DFT results

We ran vdW-DF2 on the orthorhombic BaCuO3Sr (100) surface (space group Pmmn) (slab thickness = 3.7 Å) and found that its theoretical band gap E_g is 0.00 eV.
When the (001) surface of galena (PbS) (space group Fm-3m) (12.0 Å film) is calculated with HSE06 hybrid DFT, the theoretical band gap E_g is 1.95 eV. In experiments on bulk PbS (NaCl type, Fm-3m), the band gap is 0.42 eV.
We ran TASK on cubic perovskite strontium stannate and found that its theoretical band gap E_g is 2.54 eV. Measurements on SrSnO3 (Pnma) find a band gap of 4.1 eV.
When the (110) surface of MgGeP2 (space group I-42d) (4.1 Å film) is calculated with GGA-PBEsol, the theoretical band gap E_g is 1.31 eV. When bulk MgGeP2 (sphalerite, F-43m) is measured, the band gap is 2.0 eV.
When the (110) surface of zinc-blende ZnSe (space group F-43m) (10.1 Å film) is calculated with DFT-LDA, the theoretical band gap E_g is 1.54 eV. As measured, bulk ZnSe (F-43m) has a band gap of 2.58 eV (298 K).
When the trigonal GaSbV (0001) surface (space group P3112) (slab thickness = 4.6 Å) is calculated with GGA-PBEsol, the theoretical band gap E_g is 0.00 eV.
When orthorhombic Al2AsIn2P3 (space group Pmm2) is calculated with DFT-LDA, the theoretical band gap E_g is 1.26 eV.
When a (010)-oriented surface of monoclinic yttrium niobate (YNbO4) (space group P2/c) (slab thickness = 10.8 Å) is calculated with PW91, the theoretical band gap E_g is 3.13 eV. In experiments on bulk YNbO4 (C2/c), the optical gap is 4.4 eV (luminescence excitation spectrum).
We ran rVV10 on a two-dimensional crystal of monoclinic Bi4SSb2Te8 (space group C2/m) (thickness of 2 layers) and found that its theoretical band gap E_g is 0.39 eV.
We ran GGA-PBEsol on the (010) surface of TiO2 (space group Pnma) (5.7 Å film) and found that its theoretical band gap E_g is 3.32 eV. In the lab, bulk TiO2 (phase not stated) shows a band gap of 3.04 eV.
We ran HSE06@PBE on a two-dimensional crystal of monoclinic AgI4In (space group P2/m) (thickness of 2 layers) and found that its theoretical band gap E_g is 1.44 eV.
We ran GGA-PBEsol on orthorhombic Be3O4Zn (space group Amm2) and found that its theoretical band gap E_g is 3.53 eV.
When In2GaP2Sb (space group P3m1) is calculated with HSE06 hybrid DFT, the theoretical band gap E_g is 0.00 eV.
When the tetragonal O4SnTi (110) surface (space group I41md) (slab thickness = 4.7 Å) is calculated with GGA-PBE, the theoretical band gap E_g is 2.48 eV.
When a (001)-oriented slab of manganese diselenide (MnSe2) (roughly 9 Å in thickness, outermost Se sites occupied by Te) is calculated with r2SCAN meta-GGA, the theoretical band gap E_g is 0.00 eV.
When a (110)-oriented surface of tiemannite (mercury selenide) (slab thickness = 13.0 Å) is calculated with HSE06 hybrid DFT, the theoretical band gap E_g is 0.93 eV. In experiments on bulk HgSe (F-43m), the band gap is 0.0 eV (zero-gap material).